How well do first-principles methods describe Pr2Co2Al (Immm)?

Volume
- calculated, r2SCAN: 20.99 Å³/atom
- calculated, PBE: 20.32 Å³/atom
- calculated, PBEsol: 19.4 Å³/atom
- measured: 20.26 Å³/atom (diffraction)